Computed values

Q: What does DFT (r2SCAN) give for tetragonal Ba1 Cu9 Si4 (I4/mcm)?
A: The volume is 13.8 Å³/atom.
When it is measured, the volume is 14.08 Å³/atom (diffraction).